tetragonal plumbic oxide in I41/amd, no. 141 by PBEsol => lowest optical phonon at the zone centre (negative if imaginary) 84.31 cm⁻¹
rhombohedral CsInCl2 in R-3m, no. 166 by PBEsol => lowest optical phonon at the zone centre (negative if imaginary) 28.85 cm⁻¹, mean electronic relative permittivity 3.483, long-wavelength refractive index (mean over directions) 1.866, birefringence (extraordinary less ordinary index) -0.073
CuInGa4S8 in P-42m by PET-OMAD-S (machine-learned potential) => lowest optical phonon at the zone centre (negative if imaginary) 62.56 cm⁻¹, mean lattice thermal conductivity at 300 K 7.150 W/(m K), lattice thermal conductivity across the c axis at 300 K 7.978 W/(m K), lattice thermal conductivity along the c axis at 300 K 5.493 W/(m K), mean lattice thermal conductivity at 300 K with a single isotope of each element 7.232 W/(m K)
rhombohedral AuAlS2 in R-3m, no. 166 by SG4 => lowest optical phonon at the zone centre (negative if imaginary) 85.95 cm⁻¹
trigonal Ta5NbCN2 in P3m1, no. 156 by PBEsol => lowest optical phonon at the zone centre (negative if imaginary) 54.17 cm⁻¹, resistivity from phonons at 300 K (in the basal plane) 23.63 μΩ cm, resistivity from phonons at 300 K (along c) 21.03 μΩ cm, electron-phonon coupling constant λ 0.513, electrons' mean free path at 300 K 5.549 nm
cupric molybdate-III, -4.5% biaxial strain in the (010) plane by PET-OMat-S (machine-learned potential) (remark: not the ground state) => lowest optical phonon at the zone centre (negative if imaginary) 111.4 cm⁻¹
ZrCoZn in Cmcm, +1.6% uniaxial strain along [001] by MACE-MPA-0 (machine-learned potential) => lowest optical phonon at the zone centre (negative if imaginary) 118.2 cm⁻¹
monoclinic Li2LuBiTe4 in P2/m, no. 10 by r2SCAN => lowest optical phonon at the zone centre (negative if imaginary) 34.05 cm⁻¹
orthorhombic aluminium orthophosphate in Cmcm, no. 63 by r2SCAN => lowest optical phonon at the zone centre (negative if imaginary) 229.1 cm⁻¹, mean lattice thermal conductivity at 300 K 18.17 W/(m K), mean lattice thermal conductivity at 300 K with a single isotope of each element 18.19 W/(m K)
rhombohedral ordered CdS0.4Se0.6 in R3m, no. 160 by r2SCAN => lowest optical phonon at the zone centre (negative if imaginary) 24.90 cm⁻¹
trigonal Sr3S2Te in P-3m1, no. 164 by PBEsol => lowest optical phonon at the zone centre (negative if imaginary) 76.93 cm⁻¹, mean electronic relative permittivity 5.500, long-wavelength refractive index (mean over directions) 2.345
tetragonal Pb4PBiO in I4mm, no. 107 by r2SCAN => lowest optical phonon at the zone centre (negative if imaginary) -98.65 cm⁻¹
MgSnSe2 in P-3m1 by PBEsol => lowest optical phonon at the zone centre (negative if imaginary) 63.63 cm⁻¹, mean lattice thermal conductivity at 300 K 1.639 W/(m K), lattice thermal conductivity across the c axis at 300 K 1.543 W/(m K), lattice thermal conductivity along the c axis at 300 K 1.829 W/(m K), mean lattice thermal conductivity at 300 K with a single isotope of each element 1.649 W/(m K)
tetragonal Mg3Ru2Ag in P4/mmm, no. 123 by SevenNet-l3i5 (machine-learned potential) => lowest optical phonon at the zone centre (negative if imaginary) 73.00 cm⁻¹
GaAl3As3Sb in P3m1, -2.4% biaxial strain in the (0001) plane by r2SCAN => lowest optical phonon at the zone centre (negative if imaginary) 46.50 cm⁻¹
cubic TiAgZn2 in Fm-3m, no. 225, on the lattice of ZrAgZn2 by LDA => lowest optical phonon at the zone centre (negative if imaginary) 135.9 cm⁻¹
2H-WSe2 in P63/mmc, +1.5% shear strain between [11-20] and [0001] by r2SCAN+D3(BJ) => lowest optical phonon at the zone centre (negative if imaginary) 21.93 cm⁻¹, mean lattice thermal conductivity at 300 K 39.05 W/(m K), lattice thermal conductivity across the c axis at 300 K 57.31 W/(m K), lattice thermal conductivity along the c axis at 300 K 2.521 W/(m K), mean lattice thermal conductivity at 300 K with a single isotope of each element 42.10 W/(m K) [lab value: unstrained WSe2 (P63/mmc): thermal conductivity 2 W/(m K) (along c, bulk), thermal conductivity 40 W/(m K) (in the basal plane, 295 K, time-domain thermoreflectance), thermal conductivity 2.45 W/(m K) (along c, 295 K, time-domain thermoreflectance)]
B6Sb5P in P31m by r2SCAN+D3(BJ)-ATM => lowest optical phonon at the zone centre (negative if imaginary) 103.3 cm⁻¹
tetragonal NbVAu2 in P4/mmm, no. 123, +1.5% biaxial strain in the (110) plane by optB88-vdW => lowest optical phonon at the zone centre (negative if imaginary) 67.39 cm⁻¹
Ir2NiAg2 in R-3m by PBEsol => lowest optical phonon at the zone centre (negative if imaginary) 52.44 cm⁻¹
orthorhombic MoPtNi2 in Pmm2, no. 25 by MACE-MPA-0 (machine-learned potential) => lowest optical phonon at the zone centre (negative if imaginary) 91.55 cm⁻¹
trigonal InAlPAs in P3m1, no. 156, at 2 GPa by PBEsol => lowest optical phonon at the zone centre (negative if imaginary) 53.84 cm⁻¹, mean lattice thermal conductivity at 300 K 28.13 W/(m K), lattice thermal conductivity across the c axis at 300 K 28.96 W/(m K), lattice thermal conductivity along the c axis at 300 K 26.46 W/(m K), mean lattice thermal conductivity at 300 K with a single isotope of each element 28.20 W/(m K)
Co2NiMgN in P4/mmm by PET-OMat-S (machine-learned potential) => lowest optical phonon at the zone centre (negative if imaginary) 158.2 cm⁻¹
Cs2Li4Br5Cl in I-42m, at 1 GPa by HSE06 => lowest optical phonon at the zone centre (negative if imaginary) 48.74 cm⁻¹